Tc$_{2}$RbCsCl$_{6}$ (Fm-3m, #225) by r2SCAN+rVV10 => largest site-resolved magnetic moment 3.54 μ_B, magnetic polarization J 0.00 T, energy gain of the FM state over the most stable alternative spin configuration -295 meV per magnetic atom
Be$_{2}$BO$_{3}$F (R32, #155) by evGW0 => calculated electronic band gap 10.47 eV
PbS2O7 (P-1) by r2SCAN+rVV10 => cell volume per atom 13.7 Å^3/atom
ThRh2Ge2 (I4/mmm) by r²SCAN => cell volume per atom 18.1 Å^3/atom
NaZrO$_{5}$P (C2/c, #15) by r2SCAN+rVV10 => cell volume per atom 12.6 Å^3/atom
Cs2AuAs (P3121) by HSE => calculated electronic band gap 1.44 eV
Be$_{3}$Fe (I4/mmm, #139) by r²SCAN => ΔE$_{f}$ -0.15 eV atom⁻¹
KGa3 (I-4m2) by GGA-PBE => volumetric mass density 4.10 g/cm³, formation energy with respect to competing phases -10 meV per atom, cohesive energy 2.36 eV atom⁻¹
Na2Au (I4/mcm) by r²SCAN => volumetric mass density 5.39 g/cm³, formation energy with respect to competing phases -13 meV per atom, cohesive energy 2.14 eV atom⁻¹, DOS at E$_{F}$ 0.29 per eV per atom
MgCO3 (P6322) by r2SCAN0 => cell volume per atom 9.4 Å^3/atom [measured: MgCO3 (R-3c): volume = 9.31 Å³/atom (297 K, diffraction)]
Pt$_{2}$Sc (Fd-3m, #227) by r²SCAN => bulk modulus B$_{0}$ 197 GPa
BiAl2AsO6 (R3) by r2SCAN+rVV10 => shear modulus 37 GPa, Young's modulus 92 GPa